formula & symmetry & system & theory & remark & result & measured \\
\hline
InFe$_2$GaO$_6$ & P$\bar{3}$m1 & spin-unpolarized & r2SCAN & - & density of states N(E) averaged over approximately E$_F$ ± 0.2 eV 0.904 states/eV per atom & - \\
RuVO4 & Cmmm & -1% biaxial strain in the (001) plane & TPSS & - & density of states N(E) averaged over approximately E$_F$ ± 0.2 eV 0.575 states/eV per atom & - \\
NaSr2SiBr & P4mm & - & WC & - & density of states N(E) averaged over approximately E$_F$ ± 0.2 eV 0.172 states/eV per atom & - \\
ordered PtGe$_{0.25}$Si$_{0.75}$ & Pm & [010] axis strained by +1.6%, remaining dimensions unchanged & PBE & - & density of states N(E) averaged over approximately E$_F$ ± 0.2 eV 0.251 states/eV per atom; strain energy E$_s$ 2.671 meV/atom; stress along the uniaxial loading direction (positive for tension) 3.427 GPa & - \\
RuO$_2$ & P4$_2$/mnm & - & PBE & - & density of states N(E) averaged over approximately E$_F$ ± 0.2 eV 0.570 states/eV per atom & - \\
Mn2SeTe & P-6m2 & - & PBE & doubtful & density of states N(E) averaged over approximately E$_F$ ± 0.2 eV 0.081 states/eV per atom & - \\
CuO & Fm-3m & - & PBE & - & density of states N(E) averaged over approximately E$_F$ ± 0.2 eV 0.727 states/eV per atom; ⟨v$_F$⟩ 4.656 10⁵ m/s & - \\
antiperovskite MgCNi$_3$ & - & - & PBE & - & density of states N(E) averaged over approximately E$_F$ ± 0.2 eV 0.877 states/eV per atom; Drude plasma energy ħω_p averaged over directions 3.279 eV; orientationally averaged ρλ figure of merit 11.48 10⁻¹⁶ Ω m² & plasma energy = 2.11 eV (polycrystal, 300 K, Drude-Lorentz fit to infrared conductivity) \\
SrCoOS & Pmmm & - & revPBE & - & density of states N(E) averaged over approximately E$_F$ ± 0.2 eV 0.738 states/eV per atom; ⟨v$_F$⟩ 2.939 10⁵ m/s & - \\
B2 CuZr & - & - & LAK & - & density of states N(E) averaged over approximately E$_F$ ± 0.2 eV 1.563 states/eV per atom; ⟨v$_F$⟩ 2.494 10⁵ m/s & - \\
Mn$_2$Sb$_2$O$_5$ & P$\bar{3}$m1 & under 1.5 GPa & rev-vdW-DF2 & doubtful: the average over energy may be far from the value at the Fermi level itself, and can even change the other way & density of states N(E) averaged over approximately E$_F$ ± 0.2 eV 0.126 states/eV per atom; spin polarisation near the Fermi level 63.53 % & - \\
L12 Cu$_3$Au & - & - & AM05 & - & density of states N(E) averaged over approximately E$_F$ ± 0.2 eV 0.293 states/eV per atom; ⟨v$_F$⟩ 8.485 10⁵ m/s; VRH shear modulus G 61.43 GPa; aggregate Young's modulus Y (VRH) 165.1 GPa; elastic constant C$_{11}$ 219.7 GPa; elastic constant C$_{12}$ 155.1 GPa & C11 = 190.7 GPa (single crystal), C12 = 135 GPa (L1_2, single crystal, 298 K); Cu3Au (fcc, Fm-3m): Young's modulus = 114.74 GPa (polycrystal) \\
NbPF & P$\bar{6}$m2 & - & PBE+D3(BJ) & - & density of states N(E) averaged over approximately E$_F$ ± 0.2 eV 0.423 states/eV per atom & - \\
FePt$_2$Ni & P4/mmm & uniaxial strain ∥ [001]: -1% & PBEsol & - & density of states N(E) averaged over approximately E$_F$ ± 0.2 eV 0.866 states/eV per atom; ⟨v$_F$⟩ 3.512 10⁵ m/s; spin polarisation near the Fermi level -53.46 %; largest single-site spin moment (m$_{max}$) 3.095 μ_B; strain energy E$_s$ 0.802 meV/atom; stress along the uniaxial loading direction (positive for tension) -1.855 GPa & - \\
Pt2CuIn & P4/mmm & -1% uniaxial strain along [100] & PBE & - & density of states N(E) averaged over approximately E$_F$ ± 0.2 eV 0.275 states/eV per atom; strain energy E$_s$ 0.502 meV/atom; stress along the uniaxial loading direction (positive for tension) -1.122 GPa & - \\
NaLaTa$_2$O$_6$ & P4/mmm & ε$_{biax}$ = -2% in the (110) plane & PBE & - & density of states N(E) averaged over approximately E$_F$ ± 0.2 eV 0.241 states/eV per atom & - \\